{"formula": "Pb4SnSe5", "sg": "No. 139", "xc": "PET-OMAD-S (machine-learned potential)", "volume per atom [Å^3/atom]": 28.0}
{"formula": "KBiTi2O6", "sg": "C2/m", "xc": "r²SCAN+D3(BJ)", "harmonic mean of the directional hole effective masses [m0]": 0.681}
{"formula": "LaYH6O6", "sg": "P-6", "xc": "PBEsol", "theoretical minimum vertical band gap [eV]": 3.696}
{"formula": "ordered InTe0.5Se0.25S0.25", "sg": "No. 8", "case": "-1.5% isotropic strain within the (100) plane", "xc": "PBE", "strain energy E_s [meV/atom]": 2.183, "avg. in-plane stress (+ = tension) [GPa]": -0.754}
{"formula": "Ba2HgB2O6", "sg": "No. 166", "xc": "MACE-MPA-0 (machine-learned potential)", "lowest zone-center optical phonon frequency (negative if imaginary) [1/cm]": 55.15}
{"formula": "27R-silicon carbide", "case": "-0.8% [1-100] uniaxial strain", "observed": "unstrained SiC (6H, P63mc): band gap 2.9 eV (298 K)", "xc": "PBEsol", "theoretical VBM–CBM gap [eV]": 1.79}
{"formula": "anatase hafnium oxide", "case": "+0.5% isotropic strain within the (001) plane", "observed": "unstrained HfO2 (P21/c): volume 11.53 Å³/atom (diffraction)", "xc": "vdW-DF", "volume per atom [Å^3/atom]": 14.6}
{"formula": "ordered In0.5Al1.5O3", "sg": "No. 8", "xc": "vdW-DF", "remark": "doubtful", "harmonic mean of the directional hole effective masses [m0]": 4.687}
{"formula": "Si3Ge5", "sg": "Cm", "xc": "PET-OMat-S (machine-learned potential)", "volume per atom [Å^3/atom]": 22.4}
{"formula": "Ga4PAs3", "sg": "Amm2", "case": "+2.4% uniaxial strain along [100]", "xc": "GFN1-xTB (tight binding)", "strain energy E_s [meV/atom]": 3.284, "uniaxial stress (+ tensile, − compressive) [GPa]": 1.844}
{"formula": "Li5PS4Cl2", "sg": "No. 38", "case": "+1.5% uniaxial deformation along [010], cell otherwise fixed", "xc": "LDA", "remark": "doubtful", "harmonic mean of the directional hole effective masses [m0]": 1.320}
{"formula": "NaMgAlSe3", "sg": "No. 15", "xc": "PBE0@PBE", "theoretical VBM–CBM gap [eV]": 2.81}
{"formula": "V2Te3", "sg": "P-31c", "xc": "r2SCAN", "density of electronic states g(E) within roughly 0.4 eV on either side of the Fermi level [states/eV per atom]": 0.669, "spin polarization around the Fermi energy [%]": 86.73, "maximum local spin moment [μB]": 2.162}
{"formula": "Mo2CoAl", "sg": "No. 216", "xc": "PBEsol", "remark": "doubtful", "density of electronic states g(E) within roughly 0.2 eV on either side of the Fermi level [states/eV per atom]": 0.600}
{"formula": "ordered In0.5Al0.5N", "sg": "No. 156", "case": "+0.75% [0001] uniaxial strain", "xc": "PBEsol", "remark": "doubtful", "static relative permittivity": 11.1}
{"formula": "CoF2 (cobalt(II) fluoride)", "sg": "No. 136", "case": "keeping the MnF2 lattice", "xc": "PBEsol", "net magnetization [μ_B/atom]": 0.00}